Calculated properties

We ran GW (G0W0@PBE) on w-boron nitride [#186] and found that its computed band gap is 6.7 eV. As measured, BN (hexagonal, P63/mmc) has a band gap of 6.4 eV (approximate). When PtTiSe₄ [#10] (using the TiPtS₄ cell parameters) is calculated with r2SCAN (remark: doubtful), the density of states within about 0.2 eV of the Fermi level is 0.192 states/eV per atom. When MoWSe₂Te₂ [#156] is calculated with PBE+D3(BJ), the mean electron effective mass is 0.46 electron masses. We ran r2SCAN on ZrCo₂Si₂ [#139] (-1.5% isotropic strain within the (001) plane) and found that its density of states at the Fermi level is 0.396 states/eV per atom. When HfTa2NbO8 [Imm2] (-0.8% biaxial strain in the (100) plane) is calculated with r2SCAN, the longest distance from Nb to its first shell of neighbours is 2.149 Å and the strain normal to the (100) plane is 0.429 %. When In₄Se₃S [#221] (uniaxial strain ∥ [111]: +1.5%) is calculated with LDA, the lowest optical phonon at the zone centre (negative if imaginary) is 35.54 cm⁻¹. We ran PBE on Cs₂Mg₂SbBi [#99] and found that its lowest optical phonon at the zone centre (negative if imaginary) is 47.29 cm⁻¹. When Zr₂SrBaO₆ [#38] is calculated with PBEsol, the volume is 14 Å³ per atom. When CSi2O6 [C2] is calculated with PBEsol+D3(BJ), the hole mass (harmonic mean over directions) is 2.690 m_e. We ran LDA on PbGe [P63mc] and found that its density of states within about 0.2 eV of the Fermi level is 0.107 states/eV per atom. When SnCdS₂ [#99] is calculated with optB88-vdW, the volume is 25 Å³ per atom. We ran PBE+U on MoMnCa₂O₆ [#166] and found that its lattice constant a is 5.574 Å and its lattice constant c is 14.55 Å. We ran r2SCAN on Sn₃SeTe₂ [#12] and found that its formation energy is -0.3 eV per atom. When PbZn5SeTe5 [P3m1] is calculated with PBE, the volume is 31 Å³ per atom. When Cd3Zn2Se5 [R3m] (+1% biaxial strain in the (11-20) plane) is calculated with WC, the computed smallest direct gap is 0.529 eV. In experiments on Cd0.6Zn0.4Se (alloy, hexagonal wurtzite, P63mc), the band gap is 2.2 eV (film, 300 K, optical transmission). We ran LDA on VN [P63/mmc] (+0.5% biaxial strain in the (0001) plane) and found that its computed band gap is 0.0 eV. As measured, unstrained VN (NaCl type, Fm-3m) has a band gap of 0 eV (a metal, no gap). When rock-salt TiN [Fm-3m] is calculated with r2SCAN, the density of states within about 0.2 eV of the Fermi level is 0.409 states/eV per atom, the mean Fermi velocity is 7.267 10⁵ m/s, the shear modulus (Hill average) is 202.8 GPa, the Young's modulus (Hill average) is 495.6 GPa, the elastic constant C11 is 621.4 GPa and the elastic constant C12 is 135.3 GPa. As measured, it has a shear modulus of 192 GPa (cubic), a Young's modulus of 440 GPa, a C11 of 631 GPa (cubic) and a C12 of 165 GPa (cubic). We ran PBEsol on a 2D sheet of SnSe₂ (stannic selenide) (-1.5% in-plane biaxial strain) and found that its ionization potential is 5.8 eV. We ran PBEsol on a 2D sheet of Sn₂TiS₃Se₃ and found that its formation energy is -0.6 eV per atom. When NaInO [#123] is calculated with rVV10, the density of states within about 0.2 eV of the Fermi level is 0.228 states/eV per atom and the mean Fermi velocity is 5.479 10⁵ m/s. When TaNb₂VO₈ [#10] (+2% strain along [100], no Poisson relaxation) is calculated with PBE, the mean distance to the nearest neighbour is 1.985 Å, the shortest distance from V to its first shell of neighbours is 2.032 Å and the longest distance from V to its first shell of neighbours is 2.036 Å. We ran PBEsol on Ge₃SiO₈ [#12] and found that its volume is 9 Å³ per atom. We ran PET-OMAD-S (machine-learned potential) on SnMoTe₄ [#156] (remark: doubtful: it includes the strain energy of another functional's geometry) and found that its formation energy is 0.0 eV per atom. When Pd₂LiSb [#225] is calculated with PBEsol, the formation energy is -0.6 eV per atom.